Calculated properties

Cu2HgBr4 (I-42m), point defect Cd_Hg, site fraction 1/5 by HSE06 hybrid DFT (remark: doubtful) -> calculated widest gap near the Fermi level 1.624 eV
hcp Cu(10-10), t_film = 13.1 Å by WC -> density of states within about 0.2 eV of the Fermi level 0.358 states/eV per atom
NaSnP (P63mc) by DFT-LDA -> lattice constant a 3.835 Å, lattice constant c 11.38 Å [measured: a = 3.882, c = 11.68 Å (298 K, powder XRD)]
low cristobalite (SiO2) by BKS (force field) -> volume 13.2 Å³ per atom [measured: volume = 14.27 Å³/atom (296 K, diffraction)]
ordered GaSe0.25S0.75 (P3m1), neutral point defect V_S (site 1 of 3), 32-atom supercell at -0.8% equibiaxial strain parallel to (0001), pure elements as reservoirs by MACE-MPA-0 (machine-learned potential) (remark: doubtful: it includes the strain energy of another functional's geometry) -> defect formation energy 2.61 eV
CSi5 (Amm2) by PET-MAD-S 1.6 (machine-learned potential) -> energy of formation 0.30 eV per atom
In3Se2S (Cm), sheet, 2 layers by PBE+D3(BJ) -> cleavage energy 0.32 J/m²
HfSn2Te6, atomically thin sheet by DFT-LDA (remark: doubtful: it includes the strain energy of another functional's geometry) -> energy of formation -0.22 eV per atom
ordered Al0.75Ga0.25As (Pm-3m) by SCAN -> calculated band gap 0.00 eV [measured: Al0.75Ga0.25As (alloy, F-43m): band gap = 2.0 eV (300 K, indirect, Schottky barrier photoresponse)]
LaYNb2O8 (C2) by HSE06@PBE -> calculated widest gap near the Fermi level 5.537 eV, calculated gap between filled and empty levels 5.537 eV
ordered Hg0.5Zn0.5Se (P3m1) by DFT (PBEsol) -> volume 25.5 Å³ per atom
Mg10InAs (Amm2), neutral point defect As_Mg (site 1 of 7), supercell size: 36 atoms by DFT (PBEsol) -> density of states within about 0.4 eV of the Fermi level 0.398 states/eV per atom
rutile HfO2(100) (P42/mnm), t_film = 12.1 Å by DFT-LDA -> ionization potential 7.85 eV
paracostibite CoSbS(001), t_film = 11.5 Å by DFT (PBEsol) -> electron affinity 4.64 eV
CoNiSi4(11-20) (R-3m), t_film = 5.7 Å by DFT (PBE) -> work function 4.88 eV
ordered Si0.5Ge0.5 (Cm), neutral point defect Si_Ge (site 1 of 5), 30-atom host supercell, Ge-rich regime by r2SCAN meta-GGA (remark: doubtful: it includes the strain energy of another functional's geometry) -> defect formation energy -0.01 eV